Calculated properties

Crystal, Space group, Case, Theory, Remark, Highest Γ-point phonon frequency [cm⁻¹], measured
Ca₂Au₂PBi, "P3m1, #156", pressure: 4 GPa, DFT (PBEsol), without LO-TO splitting, 237, -
1T-HfS₂, -, (0001) plane strained biaxially by +1%, PET-OMat-S+D3(BJ) (machine-learned potential), without LO-TO splitting, 333, unstrained HfS2 (P-3m1): highest zone-centre phonon = 338 cm⁻¹ (Raman at room temperature)
NaNbF₆, "Fm3̄m, #225", -, DFT (PBEsol), without LO-TO splitting, 678, -
VGa, "Cmcm, #63", (001) plane strained biaxially by +1.5%, CHGNet 0.3.0 (machine-learned potential), without LO-TO splitting, 240, -
Cu2CdSiSe4, Pmn21, +6.75% shear strain between [100] and [001], HSE06 hybrid DFT, without LO-TO splitting, 430, -
Sr₂SCl₂, "R3̄m, #166", -, vdW-DF-cx, without LO-TO splitting, 239, -
TaRhCu2, I4/mmm, -, PET-MAD-S 1.6 (machine-learned potential), without LO-TO splitting, 236, -
Ag5BrI4, I4/mmm, -, PET-MAD-S 1.6 (machine-learned potential), without LO-TO splitting, 127, -
rhombohedral InSe, -, -, PET-OMat-S+D3(BJ) (machine-learned potential), without LO-TO splitting, 221, "highest zone-centre phonon = 225 cm⁻¹ (γ (3R), single crystal, A1 nonpolar mode, Raman scattering)"
LiCuInAlTe₄, "I4̄, #82", -, r2SCAN meta-GGA, without LO-TO splitting, 357, -
MgCrF6, R-3, -, DFT (PBEsol), without LO-TO splitting, 650, -
YScSb, "P4/nmm, #129", -, HSE06 hybrid DFT, without LO-TO splitting, 262, -
CdHgC₄N₄S₄, "I4̄, #82", -, DFT (PBEsol), without LO-TO splitting, 2163, highest zone-centre phonon = 2120 cm⁻¹ (FTIR absorption)
NbRh₃Ga₂, "P4/mmm, #123", -, r2SCAN meta-GGA, without LO-TO splitting, 243, -
PbHg₂ZnSe₄, "Pm, #6", -, HSE06 hybrid DFT, without LO-TO splitting, 202, -
MoSi2-type Ti₂Pd, -, "uniaxial strain ∥ [100]: -2.25%, transverse dimensions constant", PET-OMAD-S (machine-learned potential), without LO-TO splitting, 322, -
Ir₄Ga₃Si, "P4/mmm, #123", -, PET-OMat-S (machine-learned potential), without LO-TO splitting, 408, -
Pb₂CdI₆, "P3̄1m, #162", (0001) plane strained biaxially by -1.5%, DFT-LDA, without LO-TO splitting, 132, -
Sb2O2Se, I4/mmm, -, MACE-MPA-0 (machine-learned potential), without LO-TO splitting, 385, -
BeZn₄Se₃Te₂, "Imm2, #44", -, DFT (PBEsol), without LO-TO splitting, 481, -
HfFe₄Pd, "F4̄3m, #216", [110]–[001] shear strain: +4.5%, DFT (PBEsol), without LO-TO splitting, 376, -
Nb₂Mo₃, "R3̄m, #166", -, HSE06 hybrid DFT, without LO-TO splitting, 252, -
In2AlP2As, P3m1, -4.5% biaxial strain in the (0001) plane, r2SCAN meta-GGA, without LO-TO splitting, 445, -
InAlPSb, "Pmm2, #25", -, PET-OMAD-S (machine-learned potential), without LO-TO splitting, 384, -
Ca₂PtO₄, "Cmmm, #65", -, r²SCAN+D3(BJ)-ATM, without LO-TO splitting, 545, -
Zr₂Pt₂SnSi, "R3m, #160", -, PET-OMat-S (machine-learned potential), without LO-TO splitting, 275, -
cotunnite HfO2, Pnma, "+2.4% biaxial strain in the (001) plane, other dimensions held", r2SCAN meta-GGA, without LO-TO splitting, 678, unstrained HfO2 (P21/c): highest zone-centre phonon = 773 cm⁻¹ (Raman scattering)
Sn₅S₂Se₃, "I4/mmm, #139", -, PET-MAD-S 1.6 (machine-learned potential), without LO-TO splitting, 184, -
Zr₃NiO, "Cmcm, #63", -, r2SCAN meta-GGA, without LO-TO splitting, 418, -
MgZn3S4, C2/m, -, HSE06 hybrid DFT, without LO-TO splitting, 308, -
MgAuSb, "F4̄3m, #216", -, DFT (PBEsol), without LO-TO splitting, 197, -
HgZn₃SeTe₃, "Pmm2, #25", [100]–[010] shear strain: +2.25%, SevenNet-l3i5 (machine-learned potential), without LO-TO splitting, 183, -